Computed values

As measured, Nd2CuO4 (I4/mmm) has an ordered moment of 1.3 μB (for Nd, roughly, at 0.4 K, by neutron scattering, on a single crystal). Calculations on Nd2CuO4 in I4/mmm (-1.5% biaxial strain in the (001) plane) with HSE06 yield a largest local spin magnetic moment μ_spin of 2.798 μB.

Calculations on monoclinic MnCl2 in C2/m, #12 with rVV10 yield a largest local spin magnetic moment μ_spin of 4.340 μB.

Calculations on a two-dimensional crystal of CuF2 (isotropic in-plane strain of +2.4%) with HSEsol yield a largest local spin magnetic moment μ_spin of 0.805 μB.

Experiment gives BiMnO3 (monoclinic perovskite, C2) an ordered moment of 3.2 μB (for Mn, 20 K, neutron powder diffraction). With PBE, we obtain for rhombohedral BiMnO3 in R3, #146 (remark: not the ground state) a largest local spin magnetic moment μ_spin of 3.775 μB.

With WC, we obtain for rhombohedral Bi2AlFeO6 in R3, #146 (remark: not the ground state) a largest local spin magnetic moment μ_spin of 3.707 μB, a modulus of rigidity (Hill average) of 67.88 GPa, a VRH Young's modulus of 174.8 GPa, an elastic stiffness coefficient c11 of 274.1 GPa, an elastic stiffness coefficient c12 of 136.0 GPa and an elastic stiffness coefficient c13 of 70.67 GPa.

With PBEsol, we obtain for rhombohedral NdOF in R-3m, #166 (in the GdOF lattice) a largest local spin magnetic moment μ_spin of 2.826 μB.

Calculations on hexagonal Cu3MnVSb4 in P6_3/mmc, #194 with PBE yield a largest local spin magnetic moment μ_spin of 1.860 μB.

With r²SCAN+rVV10, we obtain for rhombohedral ScLaBiFeO6 in R3, #146 a largest local spin magnetic moment μ_spin of 4.084 μB.